DFT results

NiAs-type CrTe
functional: r²SCAN
DOS near E_F (about ±0.2 eV): 0.379 states/eV per atom
⟨v_F⟩: 4.038 10⁵ m/s
spin polarisation of the electronic states near the Fermi level: 99.88 %
maximum local spin moment: 3.944 μB
expt.: ordered moment 2.45 μB (NiAs type, for Cr)

W₃Ta₅ [P2/m, no. 10], +1.5% [001]/[010] shear strain
functional: EAM (force field)
E_strain: 1.053 meV atom⁻¹
shearing stress (τ): 1.314 GPa

CoAl₂O₄ [Fd3̄m, no. 227], cell parameters taken from CoNi₂O₄
functional: PBEsol
maximum local spin moment: 2.318 μB
expt.: unstrained CoAl2O4 (spinel, Fd-3m): ordered moment 1.9 μB (for Co, 3 K, neutron powder diffraction)

TiSi2O6 [C222], -0.75% biaxial strain in the (100) plane
functional: RPBE+U
remark: doubtful
conduction-band effective mass: 3.01 m₀

BC2P [P2221]
functional: PBE
mass per unit volume: 3.273 g/cm3
avg. NN distance r_NN: 1.711 Å
a-axis length: 4.056 Å
b: 4.079 Å
lattice parameter c: 4.035 Å
mean P-site bond distance (CN = 4): 1.850 Å

TiMn₄Al₈ [I4/mmm, no. 139]
functional: PBE
E_form: -0.29 eV/atom

PdCrO₂ [C2/m, no. 12], -1.5% strain applied along the [010] axis
functional: LDA
a-axis length: 4.755 Å
b: 2.845 Å
lattice parameter c: 6.250 Å
mass per unit volume: 7.704 g/cm3
avg. NN distance r_NN: 1.939 Å
shortest Cr–neighbor distance in the first coordination shell: 1.925 Å

IrCoSi₂ [P2₁, no. 4], -2% strain applied along the [100] axis
functional: PET-OMat-S (machine-learned potential)
mean atomic volume: 12.3 Å^3/atom

AlInGa₂As₄ [P4̄m2, no. 115], under uniaxial strain of -2.25% in the [110] direction, other dimensions fixed
functional: PBE
calculated band gap: 0.60 eV

CaBaZr₂O₆ [P4mm, no. 99]
functional: PBE
energy relative to the P4/mmm phase: -7.31 meV atom⁻¹

KCrO₂ [C2/m, no. 12]
functional: optB86b-vdW
maximum local spin moment: 2.777 μB

EuPdPtAs₂ [P4/nmm, no. 129]
functional: SevenNet-0 (machine-learned potential)
remark: without LO-TO splitting
highest Γ-point phonon frequency: 209 cm⁻¹